First-principles data

Crystal; Space group; System; Method; Remark; Result; measured
Li2Br3; R-3c; -; SevenNet-l3i5 (machine-learned potential); doubtful: it relaxed to a cell whose proportions differ from the given one's by over 8%; mean atomic volume 24.6 Å³/atom; -
berndtite (tin disulfide); P-3m1; uniaxial [1-100] strain of +2%, laterally clamped; PBEsol+D3; without LO-TO splitting; maximum zone-center phonon frequency (no LO-TO splitting) 332 cm⁻¹; unstrained SnS2 (P-3m1): highest zone-centre phonon = 339 cm⁻¹ (single crystal, room-temperature far-infrared reflectivity)
BaPbZr2O6; Pmm2; (001) biaxial strain, ε = -2%; HSE06@PBE; -; computed smallest direct gap 5.140 eV; -
InSc5N6; Cm; -; PET-OMAD-S (machine-learned potential); without LO-TO splitting; maximum zone-center phonon frequency (no LO-TO splitting) 644 cm⁻¹; -
TiSnS2Se2; Pm; at the lattice parameters of HfSnS2Se2; PBE+D3(BJ); -; N(E) within ~0.2 eV of EF 0.260 states/eV per atom; -
PbYGaO4; I4mm; -; HSE06@PBE; -; computed smallest direct gap 2.442 eV; -
BiSbSeTe2; Cm; +3% biaxial strain in the (001) plane; PET-OMat-S+D3(BJ) (machine-learned potential); -; mean atomic volume 32.4 Å³/atom; -
Al7P3As2Sb2; R3m; -4.5% biaxial strain in the (0001) plane, other dimensions held; SevenNet-0 (machine-learned potential); -; "strain energy 51.36 meV/atom; average in-plane stress (tensile positive) -8.280 GPa"; -